DFT results

formula & symmetry & case & theory & calculated E_gap [eV] & expt. \\
\hline
wolframite-type magnesium wolframate & - & - & r²SCANh & 4.70 & band gap 4.06 eV (wolframite, direct, optical absorption) \\
ordered Mg0.5Cd0.5S & R-3m & - & GW (G₀W₀@r²SCAN) & 2.84 & - \\
L12 FePd3 & - & - & HSEsol & 0.00 & band gap 0 eV (a metal, no gap) \\
Ir2Mg4Sc3Y & Amm2 & - & HSE06 & 0.00 & - \\
ordered PtI0.5Br1.5 & P1 & - & HSE06 & 2.34 & - \\
CuV2Te4 & C2/m & - & HSE12 & 0.00 & - \\
ordered WSi0.5Ge1.5 & C2 & - & HSE06 & 0.00 & - \\
Ca4GeSe5 & I4 & - & HSE06 & 2.84 & - \\
nickel monosilicide (NiSi) & Pmmn & [010], [100] shear strain component = +4.5% & HSE06 & 0.00 & unstrained NiSi (Pnma): band gap 0 eV (metallic, no gap) \\
MgZn5Te6 & P3m1 & - & WC & 1.13 & - \\
LaCaSi4 & P-3m1 & on the lattice of SrCaSi4 & LDA & 0.00 & - \\
Al4Nb2Sc & I4/mmm & - & HSE06 & 0.00 & - \\
GaNbO6Sr2 & I4/m & - & DD-RSH-CAM & 6.14 & band gap 3.8 eV (powder, diffuse reflectance) \\
cadmium silicon diphosphide chalcopyrite & - & P = 2 GPa & GW (G₀W₀@HSE06) & 2.00 & CdSiP2 (I-42d) at ambient pressure: band gap 2.2 eV \\
distrontium stannate (Sr2SnO4) & Cmce & P = 10 GPa & r2SCAN & 4.33 & Sr2SnO4 (Cmce) at ambient pressure: optical gap 4.6 eV (roughly, at an unstated temperature, by optical absorption) \\
CsNaS & P-6m2 & - & DD-PBE0 & 3.59 & - \\
Al2H5F & C2 & - & DD-PBE0 & 4.95 & - \\
hexagonal tungsten silicide & - & ε_[11-20] = +0.8%, uniaxial & SCAN & 0.22 & WSi2 (hexagonal, P6222): band gap 0.4 eV (film, from temperature dependence of resistivity, resistivity versus temperature) \\
NbO4W & Pm & - & LDA & 0.00 & - \\
zircon-type hafnium(IV) silicate & - & - & HSE06 & 7.23 & HfSiO4 (amorphous): band gap 6.0 eV \\
AsCsZn & P63/mmc & - & r²SCANh & 1.24 & - \\
antimony selenide bromide (SbSeBr) & R3m & - & rev-vdW-DF2 & 0.83 & SbSeBr (Pnma): band gap 1.92 eV (single crystal, photoconductivity spectrum) \\
O7Si2SrZr & C2 & under biaxial strain of -1% in the (001) plane & HSE06 & 6.55 & - \\
NiGaP & F-43m & - & r2SCAN & 0.00 & - \\